Calculated properties

fluorite-type nickel disilicide; DFT-PBEsol; volume: 13.1 Å3/atom [measured: volume = 13.17 Å³/atom (diffraction)]